Simulation summary

gold (space group Fm-3m) / DFT (r2SCAN) / V/N 17.6 A^3/atom [measured: volume = 16.96 Å³/atom (diffraction)]
CoW5 (space group Cmmm), pressure: 7.5 GPa / DFT-PBEsol / a 3.146 Å / unit cell dimension b 12.89 Å / lattice parameter c 4.322 Å / density 18.53 g/cm^3 / average nearest-neighbor distance 2.628 Å / shortest W nearest-neighbour distance 2.627 Å
shandite-type Sn2Co3S2, ε_biax = -1% in the (0001) plane / DFT-PBE / (0001) out-of-plane strain 0.605 %
ordered Sn1.5Ge0.5SiN4 (space group Pm), ε_biax = -1% in the (100) plane / HSE06@PBE / calculated smallest direct gap 2.334 eV
AlGa3N4 (space group Cm), +4.5% shear strain between [001] and [010] / GFN1-xTB (tight binding) / strain energy per atom 4.387 meV per atom / σ_shear 2.435 GPa
FeRuV2 (space group P4/mmm) / DFT-PBEsol / E_f -0.20 eV/atom
NiFe (space group R-3m), +1% biaxial strain in the (0001) plane / DFT-PBE / density of electronic states g(E) within roughly 0.2 eV on either side of the Fermi level 0.958 states/eV per atom / ⟨vF⟩ 3.333 10⁵ m/s / electron spin polarization in an energy window around EF -64.90 % / largest atomic spin magnetic moment 2.596 Bohr magnetons / mean in-plane stress σ∥ (positive = tensile) 3.421 GPa [measured: unstrained NiFe (alloy, Fm-3m): ordered moment = 2.6 μB (for Fe, neutron diffuse scattering)]
Pt3Se4S2 (space group R3), ε_biax = +1% in the (0001) plane / PBE+D3(BJ) (remark: doubtful) / density of electronic states g(E) within roughly 0.2 eV on either side of the Fermi level 0.174 states/eV per atom
V3TaO8 (space group Cmmm), ε_biax = -0.8% in the (100) plane / PET-OMat-S (machine-learned potential) / strain energy per atom 2.443 meV per atom / mean in-plane stress σ∥ (positive = tensile) -4.598 GPa
WC-type hafnium monosulfide (space group P-6m2) / DFT-PBE (remark: doubtful) / density of electronic states g(E) within roughly 0.2 eV on either side of the Fermi level 0.071 states/eV per atom
Ga2CS (space group R3m), -2% uniaxial strain along [0001] / MS2 / V/N 16.2 A^3/atom
As3AlB2N6 (space group Amm2) / DFT (r2SCAN) / density of electronic states g(E) within roughly 0.4 eV on either side of the Fermi level 0.234 states/eV per atom